| formula | space group | system | theory | remark | result | measured |
|---|---|---|---|---|---|---|
| TaNbSe | Imma | - | r²SCAN+D3(BJ)+SOC | doubtful: it includes the strain energy of another functional's geometry | formation energy per atom -0.58 eV atom⁻¹ | - |
| HfTaGe (hafnium tantalum germanide) | P4/nmm | - | PET-OMat-S (machine-learned potential) | - | bulk modulus K 156 GPa | - |
| LiBC | P6_3/mmc | - | DFT (LDA) | - | hole effective mass (harmonic mean over directions) 0.611 m_0 | - |
| ordered Mg0.5Hg0.5Te | Pmn2_1 | +1.5% uniaxial strain along [010] | vdW-DF2 | - | CBM effective mass 0.06 m_0 | - |
| ZrS2 (zirconium sulfide) | P6_3/mmc | - | rev-vdW-DF2 | - | spectral reflectance at 589 nm 24.48 %; refractive index at a wavelength of 589 nm 2.540; k (589 nm) 0.960; refractive index at a wavelength of 193 nm 1.935; k (193 nm) 2.015 | ZrS2 (P-3m1): refractive index 3.14 (at 589 nm, middle principal value) |
| ordered Ba0.75Sr0.25Po | Pm-3m | - | vdW-DF-C09 | - | formation energy per atom -1.67 eV atom⁻¹ | - |
| Mo-Cr compound Mo3Cr2 | P4/mmm | +2.4% uniaxial strain along [001], other dimensions held | DFT (PBEsol) | - | near-Fermi-level density of states (DOS, window half-width ≈ 0.2 eV) 0.682 states/eV per atom; strain energy per atom 11.00 meV/atom; uniaxial normal stress (compression negative) 10.75 GPa | - |
| HgAsP | I2_12_12_1 | - | DFT (r2SCAN) | - | formation energy per atom 0.05 eV atom⁻¹ | - |
| HgCoS2 (mercury cobalt sulfide) | R-3m | - | DFT (r2SCAN) | - | bulk modulus K 69 GPa | - |
| blue gold (AuIn2) | - | - | HISS+SOC | - | theoretical E_gap 0.00 eV | band gap 0 eV (a metal, no gap) |
| Cr-Ag compound CrAg3 | Pm-3m | - | r²SCAN+rVV10 | - | magnetic moment per atom 1.16 μB per atom | - |
| CuMoO4 (copper molybdenum oxide) | C2/c | - | PET-OMat-S (machine-learned potential) | - | atomic volume 12.3 Å³ per atom | CuMoO4 (P-1): volume 11.13 Å³/atom (diffraction) |
| Ag-Cu-Ga compound Ag3Cu3Ga2 | Pmmm | on the lattice of Pd3Cu3Ga2 | DFT (r2SCAN) | - | near-Fermi-level density of states (DOS, window half-width ≈ 0.2 eV) 0.259 states/eV per atom | - |
| Zr-Co compound ZrCo3 | Pm-3m | on the lattice of ZrIr3 | DFT (r2SCAN) | - | magnetic moment per atom 0.72 μB per atom | - |
| Ag5PO4F2 | Amm2 | - | hybrid DFT (HSE06) | - | formation energy per atom -1.16 eV atom⁻¹ | - |
| C4H6O2 | P21/c | at 6 GPa | rVV10 | doubtful | CBM effective mass 5.77 m_0 | - |
| LiLu2NbO6 (lithium lutetium niobium oxide) | P2_1/c | - | DFT (r2SCAN) | doubtful | hole effective mass (harmonic mean over directions) 2.797 m_0 | - |
| Ge2SnSSe2 | Imm2 | - | hybrid DFT (HSE06) | - | theoretical minimum vertical band gap 0.177 eV | - |
| Pb2MgCdSn2Se6 | C2 | -1.5% biaxial strain in the (010) plane | DFT (r2SCAN) | - | atomic volume 25.9 Å³ per atom | - |
| GeSi7C2 | Imm2 | at 6 GPa | hybrid DFT (HSE06) | - | theoretical E_gap 0.00 eV | - |
| MnRuRhGe (manganese ruthenium rhodium germanide) | F-43m | -2% biaxial strain in the (001) plane | MACE-MPA-0 (machine-learned potential) | - | strain energy per atom 7.988 meV/atom; average in-plane normal stress (+ tensile, − compressive) -4.314 GPa | - |
| cubic GeTe | Fm-3m | at 8 GPa | r²SCAN+SOC | - | atomic volume 23.6 Å³ per atom | GeTe (Fm-3m) at ambient pressure: volume 27.16 Å³/atom (diffraction) |
| Ru-Ir-Ni compound Ru3Ir2Ni2 | R-3m | +2% biaxial strain in the (10-10) plane | N12 | - | theoretical E_gap 0.00 eV | - |
| NbWMoSe6 | Cm | -3% biaxial strain in the (010) plane | rVV10 | - | near-Fermi-level density of states (DOS, window half-width ≈ 0.2 eV) 0.439 states/eV per atom; strain energy per atom 14.73 meV/atom; average in-plane normal stress (+ tensile, − compressive) -3.857 GPa | - |
| Ba2Sc2O5 (barium scandium oxide) | P2_1/c | - | hybrid DFT (HSE06) | - | strong-absorption onset (α = 10 μm⁻¹) 6.171 eV; spectral reflectance at 589 nm 7.644 %; refractive index at a wavelength of 589 nm 1.764; k (589 nm) 0.000; refractive index at a wavelength of 193 nm 2.405; k (193 nm) 0.231 | - |
| Mg6Ir2Ag | P-3m1 | - | r²SCAN+SOC | - | near-Fermi-level density of states (DOS, window half-width ≈ 0.2 eV) 0.401 states/eV per atom | - |
| InGa5Te3Se3 | Cm | -0.5% biaxial strain in the (001) plane | r²SCAN+D3(BJ) | - | longest center-to-vertex distance in the Te coordination polyhedron 2.814 angstrom; strain along the (001) plane normal 0.083 % | - |
| Ce2Ir3PdSi4 (cerium iridium palladium silicide) | P-4m2 | at 7.5 GPa | DFT (PBEsol) | - | spin polarization P close to the Fermi level 1.39 %; max. atomic spin moment ms 0.095 μ_B | - |
| CrTeBr | C2/m | - | hybrid DFT (HSE06) | - | theoretical E_gap 0.90 eV | - |
| Ru4IrCoSi2 (ruthenium iridium cobalt silicide) | P-4m2 | on the lattice of Fe4IrCoSi2 | DFT (r2SCAN) | - | near-Fermi-level density of states (DOS, window half-width ≈ 0.2 eV) 0.790 states/eV per atom; spin polarization P close to the Fermi level 3.31 %; max. atomic spin moment ms 1.689 μ_B | - |
| Cr-Cu compound CrCu5 | Cmmm | - | PET-OMat-S (machine-learned potential) | without LO-TO splitting | top zone-centre optical mode 255 1/cm | - |
| Ca3STe2 | P-3m1 | - | rSCAN | - | hole effective mass (harmonic mean over directions) 0.394 m_0 | - |